revPBE predicts that CrTiSr2BaO8 (R3m) has a computed energy gap of 1.47 eV.
DFT-PBE gives Fe2Co3Au3 intermetallic (Pmmm) a V/N of 13.9 A^3/atom.
PBE0@PBE gives α-GaLiO2 (-1.2% uniaxial strain along [11-20]) a computed energy gap of 6.52 eV. When unstrained GaLiO2 (orthorhombic, Pna21) is measured, the band gap is 5.6 eV.
DFT (LDA) gives α-quartz SiO2 (+1.6% biaxial strain in the (0001) plane, other dimensions held) a mean NN distance of 1.604 Å, a smallest first-neighbour distance of oxygen of 1.604 Å and a longest center-to-vertex distance in the O coordination polyhedron of 1.608 Å.
RPBE gives the vanadium molybdenum nitride VMoN2 (P4/mmm) a total magnetic moment per atom of 0.17 μB per atom.
B3LYP gives the titanium oxide TiO2 (P6_222) (+2% biaxial strain in the (10-10) plane) a computed energy gap of 5.04 eV. In experiments on unstrained TiO2 (phase not stated), the band gap is 3.2 eV (bulk).
DFT-PBEsol predicts that sinoite (Si2N2O) (-4.5% biaxial strain in the (001) plane) has an a-axis length of 8.529 Å, a lattice constant b of 5.272 Å, a cell parameter along the c axis of 4.897 Å, a D_calc of 3.022 g/cm3, a mean NN distance of 1.659 Å and a smallest first-neighbour distance of oxygen of 1.622 Å. Experiment gives Si2N2O (Cmc21) a = 8.872, b = 5.492, c = 4.849 Å (diffraction, on the paper's own axes). Experiment gives unstrained Si2N2O (orthorhombic, Cmc21) a density of 2.81 g/cm³ (theoretical density).
DFT-PBEsol gives ReCuPt4Ga2 intermetallic (R-3m) a computed energy gap of 0.00 eV.
DFT-PBEsol predicts that CrRuCN (P-6m2) has a V/N of 8.8 A^3/atom.
DFT-PBEsol gives V2STe2 (P-6m2) (+3.6% shear strain between [1-100] and [11-20]) a mean NN distance of 2.479 Å, a smallest first-neighbour distance of sulfur of 2.166 Å and a longest center-to-vertex distance in the S coordination polyhedron of 2.171 Å.
DFT (r2SCAN) predicts that Al2B2N3Sb (Amm2) has an electronic DOS in a window of about ±0.2 eV centered on the Fermi energy of 0.160 states/eV per atom.
DFT-PBEsol gives GeSiO4 (C2) a V/N of 15.6 A^3/atom.
DFT (r2SCAN) predicts that hcp Cu (at 3 GPa) has an electronic DOS in a window of about ±0.2 eV centered on the Fermi energy of 0.296 states/eV per atom.
DFT (r2SCAN) predicts that PtHg2 (P4/mmm) (+3% uniaxial strain along [110], other dimensions held) has a lowest optical phonon frequency at Γ (imaginary shown as negative) of 49.73 cm-1.
GW (G₀W₀@PBE) predicts that rhombohedral Bi2Se3 (R-3m) has a computed energy gap of 0.41 eV. As measured, it has a band gap of 0.2 eV (trigonal layered, optical measurement).
DFT-PBEsol gives B27 TiSi (+1.6% biaxial strain in the (010) plane) a longest center-to-vertex distance in the Si coordination polyhedron of 2.787 Å and an out-of-plane strain ε⊥ for the (010) orientation of -1.118 %.
DFT-PBE gives NbSiC2 (R3m) an electronic DOS in a window of about ±0.2 eV centered on the Fermi energy of 0.470 states/eV per atom and a mean Fermi speed of 3.297 10⁵ m/s.
DFT (LDA) gives Zn3CdSe2Te2 (Pm) an average electron effective mass of 0.07 m_e.
DFT-PBE gives the hafnium vanadium nitride HfVN2 (Pmmm) (-1.5% biaxial strain in the (001) plane) an a-axis length of 3.052 Å, a lattice constant b of 3.088 Å, a cell parameter along the c axis of 4.401 Å, a D_calc of 10.30 g/cm3, a mean NN distance of 2.171 Å and a smallest first-neighbour distance of nitrogen of 2.171 Å.
DFT-PBE predicts that GaInB2N4 (P3m1) has an average electron effective mass of 0.31 m_e.
PET-OMAD-S (machine-learned potential) predicts that the cadmium mercury sulfide CdHgS2 (P3m1) (+1.5% biaxial strain in the (0001) plane) has a lowest optical phonon frequency at Γ (imaginary shown as negative) of 28.60 cm-1.
GW (G₀W₀@PBE) predicts that Tl3AsS3 (R3m) (-2% biaxial strain in the (11-20) plane) has a computed lowest direct bandgap of 1.340 eV.
DFT (r2SCAN) predicts that Sn2GeTe3 (P-3m1) (-1% uniaxial strain along [0001]) has a computed lowest direct bandgap of 0.207 eV.
DFT-PBE predicts that PbCsCl2Br (P4/mmm) (+2.4% biaxial strain in the (100) plane) has a computed lowest direct bandgap of 1.961 eV. As measured, unstrained PbCsCl2Br (alloy, Pnma) has a band gap of 2.88 eV.
DFT (r2SCAN) gives the hafnium niobium germanide HfNb3Ge4 (Pmmn) (remark: doubtful: it includes the strain energy of another functional's geometry) an enthalpy of formation of -0.29 eV/atom.
mBJ predicts that Al2In4N4AsP (Cm) (+2% uniaxial strain along [010]) has a computed lowest direct bandgap of 0.336 eV.
MACE-MPA-0 (machine-learned potential) gives CuCdSSe (Pmm2) a Voigt–Reuss–Hill shear modulus of 13.52 GPa, a Young's modulus (Voigt–Reuss–Hill average) of 37.46 GPa, a Poisson's ratio (Hill) of 0.385, a longitudinal acoustic velocity (polycrystalline average) of 3.769 km s⁻¹, a S-wave velocity of the polycrystalline material of 1.629 km s⁻¹ and a θD from the mean sound velocity of 191.6 K.
MACE-MPA-0+D3(BJ) (machine-learned potential) gives ZnAl2SiO6 (P-3m1) (at 1.5 GPa) a V/N of 10.0 A^3/atom.
WC predicts that NiAs-type VP (P6_3/mmc) has an electronic DOS in a window of about ±0.2 eV centered on the Fermi energy of 0.649 states/eV per atom and a mean Fermi speed of 2.347 10⁵ m/s.
PET-MAD-S 1.6 (machine-learned potential) gives Ti2SiGe (C2/m) (+2.4% biaxial strain in the (001) plane) a lowest optical phonon frequency at Γ (imaginary shown as negative) of 89.41 cm-1.
vdW-DF predicts that Cu3Sr2O4Br2 (I4/mmm) (-1% uniaxial strain along [001]) has a computed energy gap of 0.00 eV.
PBE+D3(BJ) gives AlInAsSb (P3m1) a bulk modulus B of 53 GPa.